Simulation summary

Formula & Space group & System & Functional & Remark & Calculated VBM–CBM gap [eV] & measured \\
\hline
fergusonite terbium niobate & - & (010) slab, 11.0 Å thick film & DFT (PBEsol) & - & 0.0 & - \\
Ba4PtP & - & (001)-oriented film, roughly 10 angstroms thick, using the ordered phase's crystallographic axes, outermost platinum atoms replaced by gold & HSEsol & - & 0.0 & - \\
Pd2Ni & Immm & (001) slab, 12.2 Å thick film & HISS & - & 0.0 & - \\
CsPbInBr5Cl & P1 & - & HSE06 hybrid DFT & - & 3.7 & - \\
WSTe & Pmma & 2D sheet, 3 layers thick & HSE12 & - & 1.7 & - \\
InAuAs2 & C2/m & - & HSE06 hybrid DFT & - & 0.0 & - \\
Sr3CaGe2S8 & C2 & - & GLLB-SC & - & 4.1 & - \\
HoAu2 & I4/mmm & (001) surface, 4.5 Å film & PBEsol+SOC & - & 0.0 & - \\
Cu4CoSi2S7 & C2 & - & r²SCANh & not the ground state & 1.4 & - \\
CoPd4Al5 & P4/mmm & - & PBEsol+DMFT & - & 0.0 & - \\
Mg2Sn3O8 & C2/m & - & GW (G0W0 from r²SCAN) & - & 4.7 & - \\
Zr3Sn & - & (001) film, about 10 Å thick & DFT (PBEsol) & - & 0.0 & - \\
Sr2SbBr & I41/amd & (110) slab, 9.2 Å thick film & HISS+SOC & - & 1.5 & - \\
Mg2WTeO8 & P2 & - & RS-DDH & - & 5.2 & - \\
Nb3W2Mo2 & R-3m & (10-11) slab, 11.5 Å thick film & HISS & - & 0.0 & - \\
Nb2Co2Cu & P4/mbm & - & DFT (PBEsol) & - & 0.0 & - \\
Ca2O2Cl3 & C2/m & - & r2SCAN meta-GGA & - & 0.0 & - \\
Mg3Y2 & P4/mmm & (110) slab, 5.3 Å thick film & r2SCAN meta-GGA & - & 0.0 & - \\
CrP4 (chromium tetraphosphide) & C2/c & (001) slab, 7.9 Å thick film & vdW-DF2 & doubtful & 0.0 & - \\
SrZnO2 (strontium zinc oxide) & Pnma & (100) slab, 11.6 Å thick film & HSE06 hybrid DFT & doubtful: the cells may differ in a second way, such as a distortion that only some of them made, so their differences needn't come from the stated change & 2.5 & SrZnO2 (Pnma): band gap 3.95 eV (nanostructure, optical absorption edge) \\
perovskite YGaO3 & - & (100) slab, 11.1 Å thick film & HISS & - & 5.2 & - \\
Fe5Co3 & I4/mmm & - & r2SCAN meta-GGA & - & 0.0 & - \\
Al4CO4 (aluminum tetraoxycarbide) & Cmc21 & - & mBJ & - & 5.6 & - \\
Zr3SSe5 & P31m & - & GLLB-SC & - & 1.2 & - \\
BaBi2O4 & C2/m & 2D sheet, 2 layers thick & HSE06+D3(BJ) & - & 3.8 & - \\
Na2ThAs2 & P-3m1 & (10-11) slab, 6.9 Å thick film & HISS & - & 0.9 & - \\
CaTiF6 (calcium hexafluorotitanate) & - & (001)-oriented film, thickness ~8 Å, Cl replacing the outermost F atoms & HSE12s & - & 5.0 & - \\
Y3GeTe2 & Immm & (100) slab, 6.3 Å thick film & HSE06 hybrid DFT & - & 0.0 & - \\
MgZrPd2 & P4/mmm & - & HSE06 hybrid DFT & - & 0.0 & - \\
Nb3In & P4/mmm & (110) slab, 7.2 Å thick film & DFT-LDA & - & 0.0 & bulk Nb3In (Pm-3n): band gap 0 eV (a metal, no gap) \\
monoclinic NiCo2Se4 & - & - & PBEsol+DMFT & - & 0.0 & - \\
Y5S6 & C2/m & (010) slab, 11.5 Å thick film & DFT-LDA & - & 0.0 & - \\